Simulation summary

DFT-r2SCAN run on Ba2CdPtO4 in No. 123 finished: bulk elastic modulus = 105 GPa
DFT-r2SCAN run on cubic perovskite barium stannate finished: bulk elastic modulus = 159 GPa [experiment: bulk modulus = 178 GPa (cubic perovskite, powder, high-pressure x-ray diffraction)]
r²SCAN+rVV10 run on potassium iodate in No. 9 finished: bulk elastic modulus = 32 GPa
DFT-r2SCAN run on BaZr(AsO4)2 in C2/m finished: bulk elastic modulus = 52 GPa
r²SCAN+rVV10 run on SmTeF in P4/nmm finished: bulk elastic modulus = 81 GPa
DFT-r2SCAN run on HfTiO4 in P2/c finished: bulk elastic modulus = 154 GPa [experiment: HfTiO4 (columbite-type (alpha-PbO2), disordered cations, Pbcn): bulk modulus = 147 GPa (ceramic, 300 K, high-pressure x-ray diffraction)]
r²SCAN+rVV10 run on InS in Pnma finished: bulk elastic modulus = 32 GPa
DFT-r2SCAN run on ordered Zr0.75Ti0.25O2 in No. 7 finished: bulk elastic modulus = 197 GPa
r²SCAN+rVV10 run on PtZrSe4 in No. 166 finished: bulk elastic modulus = 38 GPa
DFT-r2SCAN run on Pb2OF2 in No. 137 finished: bulk elastic modulus = 34 GPa
DFT-PBEsol run on NaAlSi3 in No. 107 finished: bulk elastic modulus = 66 GPa
r²SCAN+rVV10 run on NaInTe2 in No. 122 finished: bulk elastic modulus = 20 GPa
r²SCAN+rVV10 run on double perovskite Ba2MgMoO6 finished: bulk elastic modulus = 140 GPa
DFT-r2SCAN run on KLa4Ti3NbO15 in No. 147 finished: bulk elastic modulus = 164 GPa
DFT-r2SCAN run on LuNiB4 in Cmmm finished: bulk elastic modulus = 212 GPa
DFT-r2SCAN run on LuYSc2O6 in No. 26 finished: bulk elastic modulus = 180 GPa
DFT-r2SCAN run on CoNiBeSi in No. 216 finished: bulk elastic modulus = 219 GPa
DFT-r2SCAN run on zinc metasilicate ilmenite finished: bulk elastic modulus = 215 GPa [experiment: bulk modulus = 216 GPa (powder, static compression to 12 GPa)]
DFT-r2SCAN run on L10 CoNi finished: bulk elastic modulus = 224 GPa
DFT-r2SCAN run on Fe2Co2BeB4 in No. 71 finished: bulk elastic modulus = 222 GPa
DFT-r2SCAN run on WNiSi in Cmcm finished: bulk elastic modulus = 290 GPa
DFT-r2SCAN run on Fe3Ni2B4 in No. 71 finished: bulk elastic modulus = 210 GPa
DFT-PBEsol run on ZrW2B4 in No. 71 finished: bulk elastic modulus = 313 GPa
DFT-r2SCAN run on orthorhombic lanthanum scandate in No. 62 finished: bulk elastic modulus = 167 GPa